Calculated properties

| Formula | Space group | Case | Method | Remark | Result | experimental value |
|---|---|---|---|---|---|---|
| Ba4SnGe3O12 | P1 | +1% biaxial strain in the (001) plane | PET-OMAD-S (machine-learned potential) | - | energy relative to the unstrained cell 1.052 meV/atom; mean in-plane stress, positive in tension 0.983 GPa | - |
| C₈H₈OS₂ | P1̄ | (001) plane strained biaxially by +1.5% | GW (G0W0@r2SCAN) | - | calculated smallest direct gap 4.125 eV | - |
| V₃C₂ | Cmcm | - | SevenNet-0 (machine-learned potential) | - | lowest optical phonon at the zone centre (negative if imaginary) 78.46 cm⁻¹ | - |
| FeNi₅ | P4/mmm | +3% equibiaxial strain in (001), other strain components zero | DFT-r2SCAN | - | density of states within about 0.2 eV of the Fermi level 1.018 states/eV per atom; spin polarisation near the Fermi level -69.64 %; largest spin moment on one atom 2.962 μB | - |
| barium hexafluoronickelate(IV) | R3̄m | (0001) plane strained biaxially by +3% | DFT-r2SCAN | - | energy relative to the unstrained cell 6.386 meV/atom; mean in-plane stress, positive in tension 2.872 GPa | - |
| SnSi₄C | P3m1 | (0001) plane strained biaxially by -3% | rev-vdW-DF2 | - | density of states within about 0.4 eV of the Fermi level 0.264 states/eV per atom; energy relative to the unstrained cell 14.97 meV/atom; mean in-plane stress, positive in tension -2.948 GPa | - |
| MnPt₃Co₂ | Pmm2 | - | DFT-PBEsol | - | largest spin moment on one atom 3.076 μB | - |
| Rb₂GeBr₃Cl₂I | P1 | Cm-type order, 40% pairs of dissimilar atoms | PBE0 | doubtful: it includes the strain energy of another functional's geometry | energy relative to the Cm order with 60% unlike pairs 4.229 meV/atom | - |
| Ta₄CoRh | F4̄3m | - | TPSS | not the ground state; doubtful | calculated band gap 0.00 eV | - |
| α-plumbic oxide | Pbcn | -1.6% strain applied along the [100] axis | BEEF-vdW | - | volume 14.6 Å³ per atom | unstrained PbO2 (Pbcn): volume 13.49 Å³/atom (diffraction) |
| GaBN₂ | P4̄m2 | +1% strain applied along the [110] axis | SCAN+rVV10 | - | energy relative to the unstrained cell 0.644 meV/atom; uniaxial stress, positive in tension 2.833 GPa | - |
| AgCd₂AlSe₄ | P1 | P1-type order, 50% pairs of dissimilar atoms | HSEsol | doubtful: it includes the strain energy of another functional's geometry | energy relative to the Cm order 0.292 meV/atom | - |
| AlB₄As₃P₂ | Fmm2 | - | GFN1-xTB (tight binding) | doubtful: it relaxed to a cell whose proportions differ from the given one's by over 8% | density of states within about 0.2 eV of the Fermi level 0.130 states/eV per atom | - |
| Ni₃Ag₂In | C2 | under 10 GPa pressure | PBEsol+DMFT | - | largest lasting moment of a d shell in the paramagnet 0.206 μB; largest instantaneous moment of a d shell 0.981 μB; mass enhancement of the quasiparticles 1.762 | - |
| Rh₂Pd₃ | R3̄m | -0.8% strain applied along the [11̄00] axis | WC | - | density of states within about 0.2 eV of the Fermi level 1.712 states/eV per atom | - |
| chromous bromide | Cmc2₁ | - | B1WC | not the ground state | net magnetic moment 1.33 μB per atom | - |